With isotropic Eliashberg theory in PBEsol, we obtain for Ca2IrAl (R3m) a superconducting temperature by isotropic Eliashberg theory of 0.4 K. With isotropic Eliashberg theory in PBEsol, we obtain for La4Mg (I4/m) a superconducting temperature by isotropic Eliashberg theory of 7.2 K. Experiment gives YIr2Si2 (P4/nmm) a superconducting temperature of 2.52 K (by heat capacity, on a polycrystal). Calculations on YIr2Si2 (P4/nmm) with isotropic Eliashberg theory in r²SCAN yield a superconducting temperature by isotropic Eliashberg theory of 1.9 K. Calculations on Zr2RuRh (Fm-3m) with isotropic Eliashberg theory in PBEsol yield a superconducting temperature by isotropic Eliashberg theory of 2.6 K. Calculations on SrNiSb (P-6m2) with isotropic Eliashberg theory in PBEsol yield a superconducting temperature by isotropic Eliashberg theory of 0.0 K. With isotropic Eliashberg theory in PBEsol, we obtain for Ti2TcPd (Fm-3m) a superconducting temperature by isotropic Eliashberg theory of 0.3 K. With isotropic Eliashberg theory in PBEsol, we obtain for Ra2ZnSi (P63/mmc) a superconducting temperature by isotropic Eliashberg theory of 0.0 K. With isotropic Eliashberg theory in PBEsol, we obtain for LaScCo4B4 (P4/mmm) a superconducting temperature by isotropic Eliashberg theory of 0.0 K. Calculations on Hf2ZnH2 (I4/mmm) with isotropic Eliashberg theory in PBEsol yield a superconducting temperature by isotropic Eliashberg theory of 0.0 K. Calculations on LuGaI (P-3m1) with isotropic Eliashberg theory in PBEsol yield a superconducting temperature by isotropic Eliashberg theory of 0.0 K. Calculations on TiBeB (P63/mmc) with isotropic Eliashberg theory in PBEsol yield a superconducting temperature by isotropic Eliashberg theory of 0.0 K. Calculations on PaGa3 (Pm-3m) with isotropic Eliashberg theory in PBEsol yield a superconducting temperature by isotropic Eliashberg theory of 0.0 K. Calculations on TbSc4S5 (R-3m) with isotropic Eliashberg theory in PBEsol yield a superconducting temperature by isotropic Eliashberg theory of 5.2 K. With isotropic Eliashberg theory in PBEsol, we obtain for Sc2Rh4PbBi (P4/mmm) a superconducting temperature by isotropic Eliashberg theory of 0.0 K. With isotropic Eliashberg theory in PBEsol, we obtain for LiZr2TcIn2 (P4/mmm) a superconducting temperature by isotropic Eliashberg theory of 5.4 K. Calculations on CaRuSi (P4/nmm) with isotropic Eliashberg theory in PBEsol yield a superconducting temperature by isotropic Eliashberg theory of 0.0 K. With isotropic Eliashberg theory in PBEsol, we obtain for LiN (I-4m2) a superconducting temperature by isotropic Eliashberg theory of 0.0 K. With isotropic Eliashberg theory in PBEsol, we obtain for BaCuSi (P63/mmc) a superconducting temperature by isotropic Eliashberg theory of 0.9 K. Calculations on BaPt (P63/mmc) with isotropic Eliashberg theory in PBEsol yield a superconducting temperature by isotropic Eliashberg theory of 0.0 K. Calculations on La2Ga2I (P63/mmc) with isotropic Eliashberg theory in PBEsol yield a superconducting temperature by isotropic Eliashberg theory of 0.0 K. With isotropic Eliashberg theory in PBEsol, we obtain for PbThTe (P4/nmm) a superconducting temperature by isotropic Eliashberg theory of 0.0 K. With isotropic Eliashberg theory in PBEsol, we obtain for AuSb (Fm-3m) a superconducting temperature by isotropic Eliashberg theory of 2.9 K. With isotropic Eliashberg theory in PBEsol, we obtain for ZrOsSb (F-43m) a superconducting temperature by isotropic Eliashberg theory of 5.4 K. With isotropic Eliashberg theory in PBEsol, we obtain for NaSn2 (P6/mmm) a superconducting temperature by isotropic Eliashberg theory of 2.3 K.